Q: What does PBEsol+D3(BJ) give for O substituting for F (site 5 of 5) in K4CuAlF8 (C2/m) (12.5% O) (remark: doubtful)?
A: The net μ$_{spin}$ per cell is 0.428 μB and the largest local spin magnetic moment μ$_{spin}$ is 0.223 μB.

Q: What does DFT (LDA) give for the (11-20) rhombohedral LaNi$_{2}$Si surface (R-3m) (4.0 Å film)?
A: The D(E) averaged from about 0.2 eV below to about 0.2 eV above E$_{F}$ is 1.029 states/eV per atom.

Task: estimate the HSE06@PBE result for a sheet of ε-indium(II) selenide (P-6m2) (2 layers).
Answer: calculated minimum direct energy gap 1.742 eV
In the lab, InSe (P-6m2) shows an optical gap of 1.9 eV (film, 2 layers, 300 K, photoluminescence).

Task: estimate the DFT-PBEsol result for TiAlO₃(112̄0) (R3c) (t_film = 7.4 Å).
Answer: work function 3.84 eV